Computed values

| Crystal | Symmetry | Method | Volume [Å^3/atom] | lab value |
|---|---|---|---|---|
| In2Al2SeS5 | C2 | GGA-PBEsol | 20.0 | - |
| antifluorite Li2Se | Fm-3m | PBEsol+D3 | 17.1 | volume = 18.05 Å³/atom (diffraction) |
| ZrTiO4 | Pnc2 | GGA-PBE | 11.7 | - |
| wurtzite ZnSe | P63mc | GGA-PBEsol | 22.4 | volume = 22.39 Å³/atom (diffraction) |
| Cd2MgZnS3Te | Pm | GGA-PBEsol | 24.9 | - |
| B2AsSb | P3m1 | GGA-PBE | 16.2 | - |
| K4SnSiO6 | P21/m | SevenNet-0+D3(BJ) (machine-learned potential) | 15.9 | - |
| Cd2Zn3S3Te2 | R3m | Stillinger-Weber (force field) | 25.0 | - |
| In4B2As5P | P1 | GGA-PBEsol | 22.0 | - |
| MoSiC2 | P63mc | MACE-MPA-0 (machine-learned potential) | 11.6 | - |
| Cd5S2SeTe2 | R3m | GGA-PBEsol | 29.1 | - |
| In3Ag | I4/mmm | GGA-PBE | 24.5 | - |